First-principles data

According to GGA-PBEsol, a (0001) film of Ag (about 10 Å thick) has an a-axis lattice constant of 2.865 Å, a mean NN distance of 2.851 Å and a vertical distance between the top and bottom atoms of 6.989 Å.
At the GGA-PBE level, cubic perovskite SnSrO3 shows an a-axis lattice constant of 4.112 Å, a ρ of 6.074 g/cm^3, a mean NN distance of 2.226 Å and a Sr–neighbour distance averaged over the 12 closest atoms of 2.908 Å. Measurements on SnSrO3 (orthorhombic, Pnma) find a density of 6.56 g/cm³ (powder, X-ray density).
At the GGA-PBEsol level, Zn substituting for Cd in Ag5CdSn2 (Pmm2) (1 in 4) shows an a-axis lattice constant of 4.737 Å, a b of 6.004 Å, a lattice parameter c of 5.229 Å, a ⟨dNN⟩ (dopant site, 12-fold coordination) of 2.956 Å and a per-atom volume change ΔV/V0 of -0.985 %.
According to GGA-PBE, Ni2FeMn (Pmmm, orthorhombic) has an a-axis lattice constant of 2.626 Å, a b of 3.431 Å, a lattice parameter c of 5.256 Å, a ρ of 8.001 g/cm^3, a mean NN distance of 2.522 Å and a shortest nearest-neighbor distance of 2.516 Å.
According to GGA-PBEsol, ordered Si0.5Ge2.5N4 (Pm, monoclinic) has an a-axis lattice constant of 7.972 Å, a b of 3.054 Å and a lattice parameter c of 7.988 Å.
At the GGA-PBEsol level, Fe (Fm-3m, cubic) (remark: doubtful) shows an a-axis lattice constant of 3.403 Å, a ρ of 9.415 g/cm^3, a mean NN distance of 2.406 Å and a shortest nearest-neighbor distance of 2.406 Å. As measured, Fe (Fm-3m) has a = 3.577 Å (nanostructure). As measured, Fe (Im-3m) has a density of 7.86 g/cm³ (pure).
According to r²SCAN, ordered In0.75Ga0.25P (R3m, rhombohedral) has an a-axis lattice constant of 4.096 Å and a lattice parameter c of 40.22 Å.
According to PBE+D3(BJ), PtSnS2Se2 (P2/m, monoclinic) has an a-axis lattice constant of 5.424 Å, a b of 3.734 Å, a lattice parameter c of 6.403 Å, a ρ of 6.862 g/cm^3, a mean NN distance of 2.478 Å and a ∠(a, c) of the conventional cell of 91.06 degrees.
According to r²SCAN, Al12NbTa2Ti (Pmmm, orthorhombic) has an a-axis lattice constant of 3.826 Å, a b of 7.658 Å and a lattice parameter c of 8.546 Å.
According to GGA-PBEsol, AlYSi (Cmcm, orthorhombic) has an a-axis lattice constant of 3.978 Å, a b of 10.19 Å, a lattice parameter c of 5.671 Å, a ρ of 4.159 g/cm^3, a mean NN distance of 2.725 Å and a shortest nearest-neighbor distance of 2.643 Å. Measurements on it find a = 3.995, b = 10.298, c = 5.708 Å (diffraction, on the paper's own axes).
According to GGA-PBEsol, Co replacing Ni (site 1 of 2) in ordered NiGe0.5Si0.5 (P21/m, monoclinic) (25% Co doping) has an a-axis lattice constant of 5.250 Å, a b of 3.275 Å, a lattice parameter c of 5.742 Å, a ⟨dNN⟩ (dopant site, 10-fold coordination) of 2.501 Å and a per-atom volume change ΔV/V0 of -0.998 %.
According to GGA-PBE, Cu3Fe (P4/mmm, tetragonal) has an a-axis lattice constant of 2.540 Å, a lattice parameter c of 7.372 Å, a ρ of 8.608 g/cm^3, a mean NN distance of 2.540 Å and a shortest nearest-neighbor distance of 2.540 Å.
At the GGA-PBEsol level, ordered Ge0.75Si0.25 (P63mc, hexagonal) (-1.6% biaxial strain in the (0001) plane) shows an a-axis lattice constant of 3.903 Å and a lattice parameter c of 13.06 Å.
At the GGA-PBEsol level, Hg replacing B (site 3 of 3) in Al2B3P5 (Cm, monoclinic) (on 1 of 9 sublattice sites) shows an a-axis lattice constant of 11.87 Å, a b of 3.450 Å, a lattice parameter c of 8.633 Å, a ⟨dNN⟩ (dopant site, 4-fold coordination) of 2.434 Å and a per-atom volume change ΔV/V0 of 4.636 %.
At the r²SCAN level, rutile ZnF2 (P42/mnm, tetragonal) shows an a-axis lattice constant of 4.707 Å, a lattice parameter c of 3.138 Å, a ρ of 4.937 g/cm^3, a mean NN distance of 2.018 Å and a shortest nearest-neighbor distance of 2.018 Å. As measured, it has a = 4.703, c = 3.134 Å (rutile) and a density of 4.95 g/cm³ (rutile, 296 K, X-ray density).
At the rev-vdW-DF2 level, ordered GeS0.5Se0.5 (Pmc21, orthorhombic) shows an a-axis lattice constant of 3.787 Å, a b of 4.358 Å, a lattice parameter c of 10.82 Å, a ρ of 4.768 g/cm^3, a mean NN distance of 2.486 Å and an average layer-to-layer distance of 5.409 Å.